Calculated properties

Compound & Space group & Case & Functional & Average volume per atom [A^3/atom] & expt. \\
\hline
CdHg$_2$Te$_3$ & P3m1 & - & Stillinger-Weber (force field) & 33.8 & - \\
Zr$_2$Pd$_3$Ag & P4mm & - & AM05 & 17.1 & - \\
rhombohedral Bi$_2$Te$_3$ & - & - & LDA & 32.8 & volume = 33.95 Å³/atom (diffraction) \\
YZrB4 & P6/mmm & 1 + 1 superlattice & optB88-vdW & 11.2 & - \\
TeSe$_3$O & P1 & +2% biaxial strain in the (010) plane & r²SCAN50 & 28.8 & - \\
Zr2CO & P4/mmm & - & HSE & 12.3 & - \\
Ni2PtAg3Bi6 & R-3 & - & r²SCAN & 23.3 & - \\
WNi$_3$Zn$_2$ & P4/mmm & - & r²SCAN+rVV10 & 11.9 & - \\
Hg$_5$S$_3$Te$_2$ & I$\bar{4}$m2 & - & Stillinger-Weber (force field) & 28.2 & - \\
Ta2CN & P3m1 & - & r²SCAN & 13.5 & - \\
Hg$_2$ZnSeTe$_2$ & Imm2 & at 3 GPa & Stillinger-Weber (force field) & 28.2 & - \\
CdHgZn6Se8 & P3m1 & - & GGA-PBEsol & 23.8 & - \\
TiAl$_7$ & Fm$\bar{3}$m & - & PET-OMat-S (machine-learned potential) & 16.2 & - \\
KAsF6 & R-3 & -1.5% uniaxial strain along [0001] & GGA-PBEsol & 14.5 & unstrained KAsF6 (R-3): volume = 14.17 Å³/atom (291 K, diffraction) \\
Ca$_3$Ga$_3$Si$_2$NbO$_{14}$ & P321 & - & SevenNet-l3i5 (machine-learned potential) & 12.8 & - \\
Hg2Te2Se3S & Cm & -0.75% biaxial strain in the (001) plane & rVV10 & 27.8 & - \\
Au2Ni4In2BC & I4/mmm & - & GGA-PBEsol & 13.2 & - \\
SrO$_4$Br$_2$ & Ccce & - & PET-OMAD-S+D3(BJ) (machine-learned potential) & 16.2 & - \\
AlAsSiS & P3m1 & - & r²SCAN+rVV10 & 22.6 & - \\
Ga$_3$AlN$_3$As & Pm & -2.4% biaxial strain in the (001) plane & GGA-PBEsol & 13.1 & - \\
NaLiCa$_2$AsP & Pmm2 & 1 + 1 superlattice & GGA-PBEsol & 24.6 & - \\
Cu$_2$Zn$_3$ & P$\bar{3}$m1 & - & rSCAN & 14.2 & - \\
Sn$_3$Se$_2$I$_2$ & C2/m & - & HSE & 36.8 & - \\
MgAg2SiTe4 & I-42m & - & GGA-PBEsol & 30.4 & - \\